With DFT (r2SCAN), we obtain for double perovskite Ba2InSbO6 a lattice parameter a of 8.291 Å, a ρ of 7.077 g/cm3 and an average nearest-neighbor distance of 2.195 Å. Measurements on it find a = 8.269 Å (cubic, doubled cell). Measurements on Ba2InSbO6 (tetragonal) find a density of 7.33 g/cm³.

With DFT (r2SCAN), we obtain for orthorhombic ordered Ga0.2Al0.8N (No. 71) (at 3 GPa) a lattice parameter a of 2.870 Å, a lattice parameter b of 4.060 Å, a c of 14.37 Å, a ρ of 4.913 g/cm3, an average nearest-neighbor distance of 2.012 Å and a shortest Ga–neighbor distance in the first coordination shell of 2.030 Å.

Calculations on tetragonal zinc cyanamide (No. 122) with DFT (r2SCAN) yield a lattice parameter a of 8.786 Å, a c of 5.411 Å, a ρ of 3.352 g/cm3, an average nearest-neighbor distance of 1.412 Å, a shortest N–neighbor distance in the first coordination shell of 1.223 Å and a largest N–ligand distance in the first coordination shell of 1.223 Å. Experimentally, it has a = 8.805, c = 5.433 Å (293 K, diffraction).

With DFT (r2SCAN), we obtain for cubic AuCaSb (No. 216) a lattice parameter a of 6.767 Å, a ρ of 7.690 g/cm3, an average nearest-neighbor distance of 2.930 Å and a mean Sb–neighbor distance (4 nearest neighbors) of 2.930 Å.

With hybrid DFT (HSE06), we obtain for tetragonal ordered GaP0.25As0.5Sb0.25 (No. 82) a lattice parameter a of 5.742 Å, a c of 11.47 Å, a ρ of 5.104 g/cm3, an average nearest-neighbor distance of 2.445 Å and a mean Ga–neighbor distance (4 nearest neighbors) of 2.488 Å.

Calculations on LaIrZn (P-6m2) with DFT (r2SCAN) yield a lattice parameter a of 4.335 Å, a c of 4.049 Å, a ρ of 9.992 g/cm3 and an average nearest-neighbor distance of 2.741 Å.

Calculations on monoclinic CoAlSi (No. 11) (at 9 GPa) with DFT (r2SCAN) yield a lattice parameter a of 4.482 Å, a lattice parameter b of 3.780 Å, a c of 4.755 Å, a ρ of 4.966 g/cm3, an average nearest-neighbor distance of 2.269 Å and a shortest Si–neighbor distance in the first coordination shell of 2.221 Å.

With hybrid DFT (HSE06), we obtain for orthorhombic Fr3CsPt2H4 (No. 38) a lattice parameter a of 6.418 Å, a lattice parameter b of 6.420 Å, a c of 13.69 Å, a ρ of 7.043 g/cm3, an average nearest-neighbor distance of 2.286 Å and a mean Fr–neighbor distance (5 nearest neighbors) of 3.237 Å.

Calculations on trigonal InGa2P3 (No. 156) (-0.8% biaxial strain in the (0001) plane) with DFT (r2SCAN) yield a lattice parameter a of 3.926 Å, a c of 9.775 Å, a ρ of 4.417 g/cm3, an average nearest-neighbor distance of 2.381 Å, a shortest Ga–neighbor distance in the first coordination shell of 2.347 Å and a largest Ga–ligand distance in the first coordination shell of 2.392 Å.

Calculations on orthorhombic YCuIn3 (No. 42) with DFT (r2SCAN) yield a lattice parameter a of 6.164 Å, a lattice parameter b of 6.167 Å, a c of 11.89 Å, a ρ of 7.301 g/cm3, an average nearest-neighbor distance of 2.701 Å and a mean Y–neighbor distance (16 nearest neighbors) of 3.505 Å.

Calculations on Cd3Hg2S5 (R3m) (-1% uniaxial strain along [0001]) with hybrid DFT (HSE06) yield a lattice parameter a of 4.186 Å, a c of 50.56 Å, a ρ of 5.836 g/cm3, an average nearest-neighbor distance of 2.549 Å, a shortest Hg–neighbor distance in the first coordination shell of 2.556 Å and a largest Hg–ligand distance in the first coordination shell of 2.561 Å.

Calculations on InAl3Sb4 (P3m1) (+1% biaxial strain in the (11-20) plane) with hybrid DFT (HSE06) yield a lattice parameter a of 4.440 Å, a c of 14.70 Å, a ρ of 4.554 g/cm3, an average nearest-neighbor distance of 2.706 Å, a shortest In–neighbor distance in the first coordination shell of 2.776 Å and a largest In–ligand distance in the first coordination shell of 2.849 Å.

Calculations on zinc-blende InP (F-43m) with DFT (r2SCAN) yield a lattice parameter a of 5.904 Å, a ρ of 4.706 g/cm3, an average nearest-neighbor distance of 2.556 Å and a mean P–neighbor distance (4 nearest neighbors) of 2.556 Å. In experiments on InP (F-43m), a = 5.86 Å (cubic) and the density is 4.787 g/cm³ (300 K).

Calculations on tetragonal Na2MnSnS4 (No. 82) (+1% biaxial strain in the (001) plane) with hybrid DFT (HSE06) yield a lattice parameter a of 6.438 Å, a c of 10.02 Å, a ρ of 2.783 g/cm3, an average nearest-neighbor distance of 2.504 Å, a shortest Sn–neighbor distance in the first coordination shell of 2.399 Å and a largest Sn–ligand distance in the first coordination shell of 2.399 Å.

Calculations on Cd4Zn2Se5Te (P3m1) (at 0.5 GPa) with DFT (r2SCAN) yield a lattice parameter a of 4.247 Å, a c of 21.14 Å, a ρ of 5.546 g/cm3, an average nearest-neighbor distance of 2.587 Å, a shortest Se–neighbor distance in the first coordination shell of 2.456 Å and a largest Se–ligand distance in the first coordination shell of 2.647 Å.

Calculations on rhombohedral Sc3S2 (No. 166) with DFT (r2SCAN) yield a lattice parameter a of 3.593 Å, a c of 26.30 Å, a ρ of 3.373 g/cm3 and an average nearest-neighbor distance of 2.587 Å.

Calculations on quaternary Heusler CrFeCoGe with DFT (r2SCAN) yield a lattice parameter a of 5.674 Å, a ρ of 8.706 g/cm3 and an average nearest-neighbor distance of 2.457 Å. Experiment gives CrFeCoGe (F-43m) a = 5.77 Å (295 K, X-ray diffraction).

With hybrid DFT (HSE06), we obtain for cristobalite-type aluminium phosphate (No. 82) (-1% biaxial strain in the (001) plane) a lattice parameter a of 5.037 Å, a c of 7.440 Å, a ρ of 2.146 g/cm3, an average nearest-neighbor distance of 1.555 Å, a shortest P–neighbor distance in the first coordination shell of 1.519 Å and a largest P–ligand distance in the first coordination shell of 1.519 Å. As measured, unstrained AlPO4 (berlinite, P3121) has a density of 2.62 g/cm³ (calculated from X-ray cell).

With DFT (r2SCAN), we obtain for SrCaO4 (C2) a lattice parameter a of 7.021 Å, a lattice parameter b of 3.741 Å, a c of 7.241 Å, a ρ of 3.802 g/cm3, an average nearest-neighbor distance of 1.819 Å and a cell angle beta (conventional cell) of 118.3 degrees.

With DFT (r2SCAN), we obtain for tetragonal TiNbAu (No. 129) a lattice parameter a of 3.339 Å, a c of 9.275 Å, a ρ of 10.85 g/cm3, an average nearest-neighbor distance of 2.762 Å, a shortest Nb–neighbor distance in the first coordination shell of 2.798 Å and a largest Nb–ligand distance in the first coordination shell of 3.339 Å.

With HSE06+D3, we obtain for hexagonal GaBNAs (No. 187) (-1% biaxial strain in the (0001) plane) a lattice parameter a of 3.235 Å, a c of 7.222 Å, a ρ of 4.301 g/cm3, an average nearest-neighbor distance of 1.867 Å, a shortest B–neighbor distance in the first coordination shell of 1.867 Å and a largest B–ligand distance in the first coordination shell of 1.867 Å.

With DFT (r2SCAN), we obtain for hexagonal lithium peroxide (-1% biaxial strain in the (11-20) plane) a lattice parameter a of 3.092 Å, a c of 7.519 Å, a ρ of 2.431 g/cm3, an average nearest-neighbor distance of 1.772 Å, a shortest O–neighbor distance in the first coordination shell of 1.526 Å and a largest O–ligand distance in the first coordination shell of 1.526 Å. Experiment gives unstrained LiO (hexagonal, P63/mmc) a density of 2.31 g/cm³ (298 K). Experiment gives unstrained LiO (P63/mmc) a = 3.183, c = 7.726 Å (diffraction).

Calculations on SnPtS2Se2 (P-3m1) (-2% biaxial strain in the (0001) plane) with r²SCAN+D3(BJ) yield a lattice parameter a of 3.613 Å, a c of 11.77 Å, a ρ of 6.686 g/cm3, an average nearest-neighbor distance of 2.524 Å, a shortest Pt–neighbor distance in the first coordination shell of 2.491 Å and a largest Pt–ligand distance in the first coordination shell of 2.491 Å.

With hybrid DFT (HSE06), we obtain for CdZn3O4 (P-4m2) (-0.5% uniaxial strain along [001]) a lattice parameter a of 3.312 Å, a c of 9.406 Å, a ρ of 5.994 g/cm3, an average nearest-neighbor distance of 2.010 Å, a shortest Zn–neighbor distance in the first coordination shell of 1.986 Å and a largest Zn–ligand distance in the first coordination shell of 1.988 Å.

Calculations on cubic Pt7Ni (No. 225) with DFT (r2SCAN) yield a lattice parameter a of 7.805 Å, a ρ of 19.90 g/cm3, an average nearest-neighbor distance of 2.759 Å, a shortest Ni–neighbor distance in the first coordination shell of 2.759 Å and a largest Ni–ligand distance in the first coordination shell of 2.759 Å.

Calculations on tetragonal Ta3VRh4 (No. 139) with DFT (r2SCAN) yield a lattice parameter a of 5.648 Å, a c of 7.575 Å, a ρ of 13.82 g/cm3 and an average nearest-neighbor distance of 2.752 Å.

Calculations on trigonal Sr2CdI6 (No. 162) with HSE06+D3 yield a lattice parameter a of 7.998 Å, a c of 7.187 Å, a ρ of 4.376 g/cm3, an average nearest-neighbor distance of 3.092 Å, a shortest Cd–neighbor distance in the first coordination shell of 3.038 Å and a largest Cd–ligand distance in the first coordination shell of 3.038 Å.

With DFT (r2SCAN), we obtain for trigonal AgTlGeF6 (No. 149) a lattice parameter a of 5.884 Å, a ρ of 5.157 g/cm3 and an average nearest-neighbor distance of 1.989 Å.

With DFT (r2SCAN), we obtain for Ti2AgB2 (Cmmm) a lattice parameter a of 3.028 Å, a lattice parameter b of 11.88 Å, a c of 3.303 Å, a ρ of 6.292 g/cm3 and an average nearest-neighbor distance of 2.129 Å.

With DFT-PBEsol, we obtain for rhombohedral GaAl2B2N5 (No. 160) (-1.5% biaxial strain in the (0001) plane) a lattice parameter a of 2.873 Å, a c of 36.06 Å, a ρ of 4.160 g/cm3, an average nearest-neighbor distance of 1.682 Å, a shortest N–neighbor distance in the first coordination shell of 1.503 Å and a largest N–ligand distance in the first coordination shell of 1.929 Å.

Calculations on monoclinic Li2Mg2TlGaO6 (No. 5) with DFT (r2SCAN) yield a lattice parameter a of 5.245 Å, a lattice parameter b of 9.128 Å, a c of 5.216 Å, a ρ of 6.050 g/cm3, an average nearest-neighbor distance of 2.053 Å and a cell angle beta (conventional cell) of 108.0 degrees.

Calculations on Ta2NbC2 (C2/c) with DFT (r2SCAN) yield a lattice parameter a of 5.448 Å, a lattice parameter b of 9.326 Å, a c of 5.450 Å, a ρ of 12.28 g/cm3, an average nearest-neighbor distance of 2.147 Å and a cell angle beta (conventional cell) of 110.7 degrees.